* Y12Pd6Al (space group Im-3): DFT (r2SCAN) E_f -0.6 eV per atom
* YHfN2 (space group R-3m): DFT (r2SCAN) E_f -2.0 eV per atom
* Pr2Er3Se6 (space group C2/m): r2SCAN+rVV10 E_f -2.1 eV per atom
* Tl2CeCu2S4 (space group C2/m): hybrid DFT (HSE06) E_f -0.9 eV per atom
* ZnGaAsS (space group R3m): r2SCAN+rVV10 E_f -0.7 eV per atom
* Zr2Al3 (space group Fdd2): DFT (r2SCAN) E_f -0.6 eV per atom; vs measured: formation enthalpy -298 kJ/mol (orthorhombic Al3Zr2 type (oF40), 298 K, solution calorimetry in liquid Al)
* Ce3Pt3Sb4 (space group I-43d): DFT (r2SCAN) E_f -1.2 eV per atom
* AlVO4 (space group P-1): r2SCAN+U E_f -2.8 eV per atom